Calculated properties

According to r2SCAN meta-GGA, vanadium on the lanthanum site in lanthanum copper oxide La$_2$Cu$_2$O$_5$ in #55 (1/8 substitution) has a unit-cell edge length a of 5.632 Å, a length of lattice vector b of 10.51 Å, a lattice constant c of 3.792 Å and a volumetric strain based on volume per atom of 0.897 %.

According to r2SCAN meta-GGA, O substituting for N (site 6 of 6) in In5GaN6 in Cm (5.56% O) has a unit-cell edge length a of 12.85 Å, a length of lattice vector b of 3.495 Å, a lattice constant c of 8.268 Å, an average distance from the impurity site to the 4 nearest atoms of 2.210 Å and a volumetric strain based on volume per atom of 0.810 %.

At the r2SCAN meta-GGA level, antiperovskite Ca$_3$SnO in #221 shows a unit-cell edge length a of 4.827 Å, a ρ$_{calc}$ of 3.764 g/cc, a mean nearest-neighbour distance of 2.614 Å and a mean separation ⟨d⟩ between tin and its 12 closest neighbors of 3.413 Å. In the lab, it shows a = 4.83 Å (cubic antiperovskite).

At the r2SCAN meta-GGA level, Ga$_3$BP$_4$ in #115 shows a unit-cell edge length a of 3.670 Å and a lattice constant c of 10.65 Å.

At the r2SCAN meta-GGA level, phosphorus on the antimony site (P$_{Sb}$) in In$_3$AlAs$_3$Sb in #25 (1/4 substitution) shows a unit-cell edge length a of 4.298 Å, a length of lattice vector b of 8.564 Å, a lattice constant c of 6.082 Å, an average distance from the impurity site to the 4 nearest atoms of 2.507 Å and a volumetric strain based on volume per atom of -2.146 %.

At the r2SCAN meta-GGA level, Bi substituting for Ge in hexagonal-diamond Ge in P63/mmc (1 in 48) shows a unit-cell edge length a of 4.029 Å, a lattice constant c of 6.628 Å, an average distance from the impurity site to the 4 nearest atoms of 2.720 Å and a volumetric strain based on volume per atom of 2.268 %.

According to r2SCAN meta-GGA, bismuth on the magnesium site (Bi$_{Mg}$) in rock salt MgSe (1/16 substitution) has a unit-cell edge length a of 5.535 Å, an average distance from the impurity site to the 6 nearest atoms of 2.889 Å and a volumetric strain based on volume per atom of 3.495 %.

At the r2SCAN meta-GGA level, TaV3Mo4 in Pmmm shows a unit-cell edge length a of 3.107 Å, a length of lattice vector b of 4.409 Å and a lattice constant c of 8.713 Å.